Simulation summary

## triclinic O14P4PbV2 (P-1, triclinic)
r2SCAN results
largest atomic spin magnetic moment: 1.890 μB

## monoclinic F2H4N2Sn (C2/m, monoclinic), +0.75% shear strain between [001] and [010]
MACE-MPA-0+D3(BJ) (machine-learned potential) results
strain-induced change in total energy: -0.007 meV per atom
shear component of the stress tensor: -0.031 GPa

## CsCl-type RuSc
PBEsol results
V/N: 15.9 Å³ per atom
experiment: volume = 16.43 Å³/atom (diffraction)

## rhombohedral Ca6CoO12PdTi2 (R32, rhombohedral)
PBEsol results
remark: doubtful: a missing or small moment may come from starting with too little spin, or none
net spin moment: 0.16 μ_B/atom

## trigonal C2SiTa (P3m1, trigonal)
PBEsol results
density ρ: 7.953 g/cm3
avg. NN distance rNN: 1.960 Å
cell length a: 3.205 Å
c lattice constant: 16.40 Å
average Ta-site bond length (4 nearest neighbors): 2.064 Å

## Ba2HfNbO6 (P4/mmm)
PBEsol results
formation enthalpy: -3.25 eV atom⁻¹

## T2-Al2C2Mg (P-3m1, trigonal)
PBEsol results
me*: 0.36 m0

## rhombohedral InSb3Se3Te3 (R3m, rhombohedral)
r2SCAN+rVV10 results
calculated direct gap Eg,dir: 0.540 eV